First-principles data

DFT (r2SCAN) run on half-Heusler TiNiSi finished: magnetic moment = 0.00 μB/atom
hybrid DFT (HSE06) run on Cs2Pd3Te4 [Fmmm] finished: calculated least direct gap = 1.57 eV, calculated band gap with spin-orbit coupling = 1.23 eV, density = 5.75 g/cm³, energy above competing phases = -68 meV/atom
DFT (r2SCAN) run on hexagonal Zr3Be4Se [P-6m2] finished: formation energy = -0.56 eV/atom
hybrid DFT (HSE06) run on orthorhombic NaBaH3 [Pnma] (remark: with a line 66% as strong at 59 cm⁻¹) finished: strongest Raman line above 50 cm⁻¹ in HSE06 = 542 cm⁻¹
r2SCAN+U run on triclinic Fe5NbO10 [P-1] finished: density = 5.13 g/cm³, energy above competing phases = 41 meV/atom
DFT (r2SCAN) run on tetragonal CuAl4As3Te2 [I-4m2], (001)-oriented surface (remark: may be polar) finished: surface energy = 1.08 J/m2
hybrid DFT (HSE06) run on InS [Cmce] finished: calculated least direct gap = 1.98 eV [expt.: InS (Pnnm): smallest direct gap 2.44 eV (single crystal, 300 K, optical measurements)]
Boltzmann equation in r2SCAN run on orthorhombic TaPtAl [Cmcm] (remark: without scattering by electrons; metallic, and in good metals electrons carry most of the heat; the lattice part leaves out scattering by electrons, so may be too high) finished: ratio of the best direction's lattice thermal conductivity to the worst's at 300 K by the Boltzmann equation in r2SCAN = 2.01, lattice thermal conductivity in its worst direction at 300 K by the Boltzmann equation in r2SCAN = 7.62 W/(m K), mean lattice thermal conductivity in r2SCAN at 300 K = 10.5 W/(m K)
DFT (r2SCAN) run on NiSO4 [Cmcm], (011) surface finished: surface energy = 0.66 J/m2
DFT (r2SCAN) run on monoclinic Ca4ZrN3 [P21/m] finished: density = 3.10 g/cm³, cohesive energy = 4.69 eV/atom, states at Fermi level = 0.181 per eV per atom
hybrid DFT (HSE06) run on monoclinic Rb3Ca2VMo2O12 [Cc] finished: lattice thermal conductivity in its best direction at 300 K by the Boltzmann equation in HSE06 = 0.88 W/(m K)
linear response in r2SCAN run on tetragonal Ti4Nb5Re [P4/m] finished: electron-phonon coupling λ = 1.09